Simulation summary

- thortveitite-type In2Ge2O7 (C2/m), Co substituting for In, 1 in 6: DD-r²SCANH (remark: doubtful: the run may have ended in a false, metastable or unconverged electronic or spin state) calculated largest gap near E$_{F}$ 4.596 eV, calculated E$_{gap}$ (HOMO-LUMO) 4.596 eV, total magnetization of the cell 4 μ_B, highest spin moment of any atom 3.284 μ_B; vs measured: undoped In2Ge2O7 (C2/m): band gap = 4.43 eV
- orthorhombic BeSiN$_{2}$ (No. 33), Pt on the Si site ($\mathrm{Pt_{Si}}$), 1/8 substitution: hybrid DFT (HSE06) calculated largest gap near E$_{F}$ 2.929 eV, calculated E$_{gap}$ (HOMO-LUMO) 1.596 eV
- CaTa4O11 (P6322), Nb substituting for Ta (site 2 of 2), 1 in 8: DFT (r2SCAN) calculated largest gap near E$_{F}$ 3.845 eV, calculated E$_{gap}$ (HOMO-LUMO) 3.845 eV; vs measured: undoped CaTa4O11 (P6322): band gap = 4.5 eV (optical transmission)
- RbSrSb (No. 129): DFT (LDA) calculated largest gap near E$_{F}$ 0.966 eV, calculated E$_{gap}$ (HOMO-LUMO) 0.966 eV
- CsLi$_{2}$H$_{3}$O$_{3}$ (No. 11), P on the O site ($\mathrm{P_{O}}$) (site 2 of 3), x_P = 16.7%: hybrid DFT (HSE06) calculated largest gap near E$_{F}$ 1.737 eV, calculated E$_{gap}$ (HOMO-LUMO) 1.378 eV, total magnetization of the cell 1 μ_B, highest spin moment of any atom 0.117 μ_B
- wurtz-stannite Ag$_{2}$CdGeS$_{4}$: r²SCAN+D3(BJ)-ATM calculated largest gap near E$_{F}$ 1.076 eV, calculated E$_{gap}$ (HOMO-LUMO) 1.076 eV; vs measured: Ag2CdGeS4 (Pna21): band gap = 2.32 eV (UV/vis/NIR diffuse reflectance)
- Mg$_{2}$PbMnO$_{6}$ (No. 146), Sb on the Mg site ($\mathrm{Sb_{Mg}}$) (site 1 of 2), 1/8 substitution: AM05 (remark: doubtful: the moment doesn't fit the electron count, so bands are partly filled on this k-mesh) calculated largest gap near E$_{F}$ 0.370 eV, calculated E$_{gap}$ (HOMO-LUMO) 0.000 eV
- Ga5P4Sb (Cm): hybrid DFT (HSE06) calculated largest gap near E$_{F}$ 1.557 eV, calculated E$_{gap}$ (HOMO-LUMO) 1.557 eV
- Sn$_{2}$GeSi$_{9}$ (No. 25), neutral Si on the Ge site ($\mathrm{Si_{Ge}}$), periodic cell with 48 atoms: hybrid DFT (HSE06) calculated largest gap near E$_{F}$ 0.521 eV, calculated E$_{gap}$ (HOMO-LUMO) 0.521 eV
- BaCaCdSb$_{2}$ (No. 36): hybrid DFT (HSE06) calculated largest gap near E$_{F}$ 0.800 eV, calculated E$_{gap}$ (HOMO-LUMO) 0.800 eV
- Mg$_{3}$MnO$_{4}$ (No. 47), F on the O site ($\mathrm{F_{O}}$) (site 1 of 3), 1/16 substitution: hybrid DFT (HSE06) calculated largest gap near E$_{F}$ 3.155 eV, calculated E$_{gap}$ (HOMO-LUMO) 0.000 eV
- ordered CdSnP$_{1.5}$Sb$_{0.5}$ (No. 5): hybrid DFT (HSE06) calculated largest gap near E$_{F}$ 0.788 eV, calculated E$_{gap}$ (HOMO-LUMO) 0.788 eV
- brownmillerite Ca$_{2}$Al$_{2}$O$_{5}$, Ga on the Al site ($\mathrm{Ga_{Al}}$) (6-fold site), 1/8 substitution: ωB97X calculated largest gap near E$_{F}$ 10.22 eV, calculated E$_{gap}$ (HOMO-LUMO) 10.22 eV
- LuVO$_{4}$ (No. 15): r²SCANh calculated largest gap near E$_{F}$ 3.991 eV, calculated E$_{gap}$ (HOMO-LUMO) 3.991 eV; vs measured: LuVO4 (I41/amd): band gap = 3.8 eV (single crystal)
- TaVO$_{5}$ (No. 26), neutral missing Ta atom ($\mathrm{Va_{Ta}}$), periodic cell with 28 atoms: DSH (remark: doubtful) calculated largest gap near E$_{F}$ 1.324 eV
- ordered Ga$_{0.375}$Al$_{0.625}$P$_{0.125}$As$_{0.875}$ (No. 6): optB88-vdW calculated largest gap near E$_{F}$ 1.349 eV, calculated E$_{gap}$ (HOMO-LUMO) 1.349 eV
- Ga6Al2P7Sb (P1), neutral Ga-on-P antisite (site 7 of 7), 32-atom cell: MS-B86bl calculated largest gap near E$_{F}$ 0.664 eV, calculated E$_{gap}$ (HOMO-LUMO) 0.000 eV
- CsRbTeF6 (P3), neutral F interstitial, 27-atom cell: DD-RSH-CAM (remark: doubtful) calculated largest gap near E$_{F}$ 4.603 eV
- Ga4AlP3Sb2 (Cm), neutral P-on-Ga antisite (site 2 of 4), 30-atom cell: hybrid DFT (HSE06) calculated largest gap near E$_{F}$ 0.877 eV, calculated E$_{gap}$ (HOMO-LUMO) 0.877 eV
- KNbO3 (P4mm), Ru substituting for Nb, 1 in 8: CAM-B3LYP calculated largest gap near E$_{F}$ 5.088 eV, calculated E$_{gap}$ (HOMO-LUMO) 5.088 eV, total magnetization of the cell 3 μ_B
- SiBiTe$_{3}$, neutral missing Te atom ($\mathrm{v_{Te}}$) in a sheet, periodic cell with 30 atoms: hybrid DFT (HSE06) calculated largest gap near E$_{F}$ 1.485 eV, calculated E$_{gap}$ (HOMO-LUMO) 1.485 eV
- MgVSiO$_{5}$ (No. 9), neutral missing Mg atom ($\mathrm{Va_{Mg}}$), periodic cell with 32 atoms: hybrid DFT (HSE06) (remark: doubtful) calculated largest gap near E$_{F}$ 1.153 eV
- MgAl$_{2}$O$_{4}$ (No. 141), Te on the Al site ($\mathrm{Te_{Al}}$), 1/8 substitution: GW (G0W0@r²SCAN) calculated largest gap near E$_{F}$ 2.592 eV, calculated E$_{gap}$ (HOMO-LUMO) 2.592 eV
- CaO$_{4}$Cl$_{2}$, neutral missing O atom ($\mathrm{v_{O}}$) in a sheet, periodic cell with 28 atoms: hybrid DFT (HSE06) calculated largest gap near E$_{F}$ 4.600 eV, calculated E$_{gap}$ (HOMO-LUMO) 4.600 eV
- ordered Sb$_{2}$Se$_{1.5}$Te$_{1.5}$, Pb on the Sb site ($\mathrm{Pb_{Sb}}$) (site 2 of 4) in a sheet, 1/8 substitution: DFT (r2SCAN) calculated largest gap near E$_{F}$ 0.656 eV, calculated E$_{gap}$ (HOMO-LUMO) 0.000 eV
- Ca$_{2}$MnSbO$_{6}$ (No. 11), Fe on the Mn site ($\mathrm{Fe_{Mn}}$), 1/4 substitution: HSE12s (remark: not the ground state) calculated largest gap near E$_{F}$ 2.604 eV, calculated E$_{gap}$ (HOMO-LUMO) 2.604 eV, total magnetization of the cell 17 μ_B, highest spin moment of any atom 4.276 μ_B
- CaCu$_{3}$Sn$_{4}$O$_{12}$ (No. 204), neutral missing O atom ($\mathrm{v_{O}}$), periodic cell with 40 atoms: hybrid DFT (HSE06) calculated largest gap near E$_{F}$ 0.841 eV, calculated E$_{gap}$ (HOMO-LUMO) 0.803 eV, total magnetization of the cell 6 μ_B, highest spin moment of any atom 0.747 μ_B
- CsO3Br (R3m), Se substituting for Br, 1 in 9: DFT (r2SCAN) calculated largest gap near E$_{F}$ 3.259 eV, calculated E$_{gap}$ (HOMO-LUMO) 1.190 eV
- Hf$_{2}$SnS$_{4}$Se$_{2}$ (No. 156), As on the S site ($\mathrm{As_{S}}$) (site 4 of 4), 1/16 substitution: MN15 (remark: doubtful: a missing or small moment may come from starting with too little spin, or none) calculated largest gap near E$_{F}$ 0.663 eV, calculated E$_{gap}$ (HOMO-LUMO) 0.000 eV, total magnetization of the cell 0.000 μ_B, highest spin moment of any atom 0.000 μ_B
- Ni2SiO4 (Fd-3m), Mg substituting for Ni, 1 in 8: r²SCAN+rVV10 calculated largest gap near E$_{F}$ 2.394 eV, calculated E$_{gap}$ (HOMO-LUMO) 2.394 eV
- Na3Cu2SbO6 (C2/m), Ga substituting for Cu, 1 in 6: HSE12s (remark: not the ground state) calculated largest gap near E$_{F}$ 3.431 eV, calculated E$_{gap}$ (HOMO-LUMO) 0.000 eV, total magnetization of the cell 4 μ_B, highest spin moment of any atom 0.821 μ_B
- In$_{6}$AsSb$_{5}$ (No. 5): hybrid DFT (HSE06) calculated largest gap near E$_{F}$ 0.235 eV, calculated E$_{gap}$ (HOMO-LUMO) 0.235 eV